Calculated properties

Calculations on CdI2 in P42/nmc (on the lattice of HgI2) with r2SCAN+D3(BJ) yield an orientationally averaged effective hole mass (harmonic average) of 0.744 m0, a Hill-averaged shear modulus GH of 6.00 GPa, an E_VRH of 15.76 GPa, an elastic constant C11 of 31.80 GPa and an elastic constant C12 of 4.34 GPa. Experiment gives unstrained CdI2 (CdI2 type, P-3m1) a shear modulus of 8.51 GPa (298 K, Hill average of single-crystal elastic constants, Brillouin scattering).
Calculations on a 2D slab of I2 Pb1 with DFT-PBEsol yield an ionisation energy of 6.32 eV.
Calculations on AlBN2 in P-3m1 with vdW-DF yield a theoretical band gap Eg of 2.08 eV.
Calculations on Al2 As3 Ga1 in Imm2, #44 (at 1.5 GPa) with DFT-PBEsol yield a volume per atom of 22.4 Å^3/atom.
Calculations on delta′-NbN (-1% biaxial strain in the (11-20) plane) with DFT-PBE yield a volume per atom of 10.6 Å^3/atom. In experiments on unstrained NbN (P63/mmc), the volume is 10.55 Å³/atom (diffraction).
With rigid-ion Morse (force field), we obtain for Ba1 Ca1 O6 Zr2 in Imm2, #44 a volume per atom of 14.0 Å^3/atom.
With DFT-PBEsol, we obtain for B2 WMo in Pm-3m (-4.5% uniaxial strain along [111], other dimensions held) (remark: without LO-TO splitting) a highest phonon wavenumber at q = 0 (without LO–TO splitting) of 232 cm-1.
With revPBE, we obtain for vacancy-ordered double perovskite Rb2WCl6 a N(E) within ~0.2 eV of EF of 1.451 states/eV per atom.
With MACE-MPA-0 (machine-learned potential), we obtain for Al1 Gd1 Hg1 in P6_3/mmc, #194 a Hill-averaged shear modulus GH of 42.76 GPa, an E_VRH of 104.7 GPa, an elastic constant C11 of 148.1 GPa, an elastic constant C12 of 40.67 GPa, an elastic constant C13 of 42.48 GPa and an elastic constant C33 of 65.22 GPa.
Calculations on LaAgO2 in P-6m2 (-4.5% biaxial strain in the (0001) plane, other dimensions held) with PET-OMat-S (machine-learned potential) yield a strain energy of 46.68 meV/atom and an avg. in-plane stress (+ = tension) of -10.37 GPa.
Calculations on Bi1 O2 Rb1 in R-3m, #166 with DFT-r2SCAN yield an electron effective mass of 0.35 m0.
With r2SCAN0, we obtain for Cu2TaNbS6 in Pmc21 (+1.6% uniaxial strain along [010]) a theoretical smallest valence-to-conduction band gap at the same k-point of 1.950 eV.
Calculations on O2 Zr1 in P4_2/nmc, #137 (+3% uniaxial strain along [110]) with GW (G0W0 from PBE) yield a theoretical smallest valence-to-conduction band gap at the same k-point of 5.346 eV. In the lab, O2 Zr1 (tetragonal, P42/nmc) shows a smallest direct gap of 5.87 eV (film, nanostructure, 5 nm layers in Al2O3 nanolaminate, Al2O3 absorption subtracted, optical transmission and reflection).
Calculations on P1 Ta1 in I4_1md, #109 (on the lattice of TaAs) with DFT-PBE yield a Hill-averaged shear modulus GH of 92.42 GPa, an E_VRH of 222.9 GPa, an elastic constant C11 of 239.9 GPa, an elastic constant C12 of 87.12 GPa, an elastic constant C13 of 69.64 GPa and an elastic constant C33 of 209.0 GPa.
Calculations on Si1 Ti1 in F-43m, #216 with DFT (LDA) yield a total-energy difference E − E_Pnma of 1551 meV/atom.
Calculations on GeSi2O6 in C2 with DFT-PBE yield an electron effective mass of 0.54 m0.
With DFT (LDA), we obtain for TiWN2 in P3m1 (remark: doubtful: it includes the strain energy of another functional's geometry) a ΔEf of -1.33 eV per atom.
Calculations on Pb4S3Se in R-3m with DFT (LDA) yield a volume per atom of 25.1 Å^3/atom.
Calculations on Ga2 N1 P1 in Pmn2_1, #31 with DFT-PBEsol yield a ρ of 5.013 g/cm3, an average nearest-neighbour interatomic distance of 2.054 Å, a unit-cell edge length a of 3.483 Å, a b-axis length of 6.156 Å, a cell length c of 5.699 Å and a Ga-site bond distance averaged over the first neighbor shell of 2.029 Å.
Calculations on Pd3AgCu2Sn2 in Pm (-0.8% biaxial strain in the (001) plane) with DFT-PBE yield a volume per atom of 16.3 Å^3/atom.
Calculations on bronze-phase TiO2 (+1.2% uniaxial strain along [001]) with AM05 yield a volume per atom of 12.0 Å^3/atom. Experimentally, unstrained TiO2 (P42/mnm) has a volume of 10.38 Å³/atom (diffraction).
With DFT-HSE06, we obtain for Hf1 Mo2 O8 Ti1 in P2/m, #10 (+1% uniaxial strain along [001]) a maximum atom-resolved spin moment of 1.073 μ_B.
Calculations on rock-salt LaSe in Fm-3m with WC yield a ΔEf of -2.02 eV per atom. Experiment gives it a formation enthalpy of -398.5 kJ/mol (298.15 K, derived from measured atomisation enthalpy, Knudsen effusion mass spectrometry).
With DFT-PBEsol, we obtain for NaLiNb2O6 in R3 a volume per atom of 11.3 Å^3/atom.